First-principles data

compound & space group & case & expt. & functional & result \\
\hline
Cd2RaSb2 & P-3m1, no. 164 & - & - & LDA & average DOS within approximately ±0.2 eV of the Fermi level 0.059 states/eV per atom \\
AuCuPt2 & I4/mmm, no. 139 & - & - & optB86b-vdW & average DOS within approximately ±0.2 eV of the Fermi level 0.880 states/eV per atom; mean carrier speed at the Fermi energy 3.750 10⁵ m/s \\
CuAg & P6_3/mmc, no. 194 & on the lattice of SnCu & - & r2SCAN & average DOS within approximately ±0.2 eV of the Fermi level 0.288 states/eV per atom; mean carrier speed at the Fermi energy 8.334 10⁵ m/s; direction-averaged Drude plasma frequency 6.599 eV; intraband plasma energy for polarisation parallel to the basal plane 6.153 eV; c-axis Drude plasma frequency 7.411 eV; direction-averaged ρλ 12.02 10⁻¹⁶ Ω m² \\
Ni3Rh2 & Immm, no. 71 & -0.5% biaxial strain in the (100) plane & - & HSE03 & average DOS within approximately ±0.2 eV of the Fermi level 0.413 states/eV per atom; DOS spin polarization near E_F -45.20 %; largest atomic spin magnetic moment 1.141 Bohr magnetons; energy relative to the unstrained structure -14.63 meV/atom; mean in-plane normal stress in the tension-positive convention 0.045 GPa \\
tantalum disilicide (TaSi2) & Cmcm, no. 63 & - & - & OFR2 & average DOS within approximately ±0.2 eV of the Fermi level 0.391 states/eV per atom \\
InAg3Ba2 & Cm, no. 8 & - & - & SG4 & average DOS within approximately ±0.2 eV of the Fermi level 0.598 states/eV per atom \\
fcc Ir & Fm-3m & +1.6% uniaxial strain along [110], other dimensions held & Ir (Fm-3m): product of resistivity and mean free path 3.8 10⁻¹⁶ Ω m² (film, 295 K, by Fuchs' model, Fuchs-Sondheimer fit of resistivity against thickness) & r2SCAN & average DOS within approximately ±0.2 eV of the Fermi level 0.904 states/eV per atom; mean carrier speed at the Fermi energy 7.956 10⁵ m/s; direction-averaged Drude plasma frequency 10.66 eV; direction-averaged ρλ 3.745 10⁻¹⁶ Ω m²; energy relative to the unstrained structure 7.753 meV/atom; uniaxial stress (tension positive) 10.62 GPa \\
ZnRh3Ag2 & P4/mmm, no. 123 & - & - & v2-sregTM & average DOS within approximately ±0.2 eV of the Fermi level 1.309 states/eV per atom; DOS spin polarization near E_F -27.65 %; largest atomic spin magnetic moment 0.766 Bohr magnetons \\
Cr3Sr2As2O2 & I-4m2, no. 119 & at 8 GPa & Cr3Sr2As2O2 (I4/mmm) at ambient pressure: ordered moment 2.19 μB (for Cr, 4 K, neutron powder diffraction) & r2SCAN+rVV10 & average DOS within approximately ±0.2 eV of the Fermi level 0.235 states/eV per atom; DOS spin polarization near E_F 3.80 %; largest atomic spin magnetic moment 3.202 Bohr magnetons \\
Y2ZnAl & Fm-3m & - & - & OFR2 & average DOS within approximately ±0.2 eV of the Fermi level 0.592 states/eV per atom; mean carrier speed at the Fermi energy 3.817 10⁵ m/s \\
W3Ge5As & C2 & on the lattice of Ta3Ge5As & - & HSE06 & average DOS within approximately ±0.2 eV of the Fermi level 0.326 states/eV per atom \\
RhPt3 & Pm-3m, no. 221 & - & - & HSE12s+SOC & average DOS within approximately ±0.2 eV of the Fermi level 1.238 states/eV per atom; mean carrier speed at the Fermi energy 3.097 10⁵ m/s \\
cobalt monoboride (CoB) & P6_3/mmc, no. 194 & on the lattice of IrB & - & r2SCAN & average DOS within approximately ±0.2 eV of the Fermi level 0.305 states/eV per atom; mean carrier speed at the Fermi energy 3.433 10⁵ m/s; largest atomic spin magnetic moment 0.000 Bohr magnetons; direction-averaged Drude plasma frequency 3.377 eV; intraband plasma energy for polarisation parallel to the basal plane 3.195 eV; c-axis Drude plasma frequency 3.714 eV \\
L1₂-ordered AgPt3 & - & - & - & r2SCAN+SOC & average DOS within approximately ±0.2 eV of the Fermi level 0.939 states/eV per atom \\
InAg2Au & I4/mmm, no. 139 & - & - & r2SCAN & average DOS within approximately ±0.2 eV of the Fermi level 0.292 states/eV per atom; mean carrier speed at the Fermi energy 11.85 10⁵ m/s \\
ZnRuLa4 & Cmmm, no. 65 & - & - & vdW-DF & average DOS within approximately ±0.2 eV of the Fermi level 1.545 states/eV per atom \\
Ga2NAs & P3m1 & -0.5% biaxial strain in the (0001) plane & - & HSE06 & average DOS within approximately ±0.2 eV of the Fermi level 0.095 states/eV per atom; energy relative to the unstrained structure 0.568 meV/atom; mean in-plane normal stress in the tension-positive convention -1.067 GPa \\
Sc3AuIn2Al3 & P-62m & - & - & HSE12 & average DOS within approximately ±0.2 eV of the Fermi level 0.305 states/eV per atom \\
Ni5Cd & P4/mmm & - & - & r2SCAN+SOC & average DOS within approximately ±0.2 eV of the Fermi level 1.139 states/eV per atom; largest atomic spin magnetic moment 0.779 Bohr magnetons; largest orbital moment magnitude on any atom 0.060 Bohr magnetons \\
hexagonal close-packed ruthenium & - & +3% uniaxial strain along [0001] & - & HSE06 & average DOS within approximately ±0.2 eV of the Fermi level 0.650 states/eV per atom; mean carrier speed at the Fermi energy 8.085 10⁵ m/s; uniaxial stress (tension positive) 18.01 GPa \\
IrPtTiMg & F-43m, no. 216 & - & - & HSE12s & average DOS within approximately ±0.2 eV of the Fermi level 0.529 states/eV per atom; mean carrier speed at the Fermi energy 5.419 10⁵ m/s \\
CdPt5 & P4/mmm, no. 123 & - & - & r2SCAN & average DOS within approximately ±0.2 eV of the Fermi level 1.199 states/eV per atom \\
Ba2Ge3Sn & Pmm2, no. 25 & - & - & PBEsol & average DOS within approximately ±0.2 eV of the Fermi level 0.449 states/eV per atom; direction-averaged Drude plasma frequency 3.879 eV; direction-averaged ρλ 21.12 10⁻¹⁶ Ω m² \\
Pt3RhHf2 & P4mm, no. 99 & - & - & r2SCAN+rVV10 & average DOS within approximately ±0.2 eV of the Fermi level 0.734 states/eV per atom \\